compound & space group & system & functional & remark & result & experimental value \\
\hline
S2 Se2 V1 W1 & P-6m2 & - & DFT-PBE & - & net spin moment 0.1 μB per atom & - \\
hexagonal SiC (carborundum) & P$\bar{6}$m2 & - & PBE+D3(BJ) & doubtful: it includes the strain energy of another functional's geometry & formation enthalpy 1.0 eV per atom & SiC (phase not stated): formation enthalpy = -15 kcal/mol, or -0.325 eV/atom (298 K) \\
SnPtSe4 & P2/m & - & DFT-r2SCAN & doubtful: it includes the strain energy of another functional's geometry & formation enthalpy -0.4 eV per atom & - \\
sphalerite-type cadmium(II) telluride & - & +2.4% (001) biaxial strain, out-of-plane dimension fixed & DFT-PBE & without LO-TO splitting & ω$_{max}$(Γ) 120 1/cm & unstrained CdTe (F-43m): highest zone-centre phonon = 141 cm⁻¹ (Raman scattering) \\